{"compound": "rutile HfO2", "space_group": "P42/mnm", "experiment": "HfO2 (phase not stated): smallest direct gap = 5.9 eV", "method": "PBEsol", "calculated smallest direct gap [eV]": 3.886}
{"compound": "CoIr2V", "space_group": "Pmmn", "method": "PET-OMat-S (machine-learned potential)", "formation energy [eV/atom]": -0.38}
{"compound": "NbCrCN", "space_group": "C2/m", "method": "MACE-MPA-0 (machine-learned potential)", "bulk modulus [GPa]": 209}
{"compound": "Ni2PtGe4", "space_group": "R-3m", "system": "+1.2% equibiaxial strain in (0001)", "method": "PBEsol", "density of states within about 0.2 eV of the Fermi level [states/eV per atom]": 0.344, "energy relative to the unstrained cell [meV/atom]": 3.458, "mean in-plane stress, positive in tension [GPa]": 3.118}
{"compound": "SnSiGeO6", "space_group": "P1", "system": "+1.6% biaxial strain in the (010) plane", "method": "PBEsol", "calculated band gap [eV]": 2.94}
{"compound": "Bi3Co2MnS6", "space_group": "C2/m", "method": "AM05", "remark": "doubtful: it includes the strain energy of another functional's geometry", "formation energy [eV/atom]": -0.33}
{"compound": "SnPb5S5Se", "space_group": "Pm", "system": "uniaxial strain ∥ [100]: +2%", "method": "PBEsol", "energy relative to the unstrained cell [meV/atom]": 1.709, "uniaxial stress, positive in tension [GPa]": 1.112}
{"compound": "VAu4", "space_group": "I4/m", "system": "spins up-up-down", "experiment": "VAu4 (I4/m): ordered moment = 1 μB (for V, pulsed-field magnetization)", "method": "r²SCAN", "density of states within about 0.4 eV of the Fermi level [states/eV per atom]": 0.540, "spin polarisation near the Fermi level [%]": 20.55, "largest spin moment on one atom [μB]": 2.278}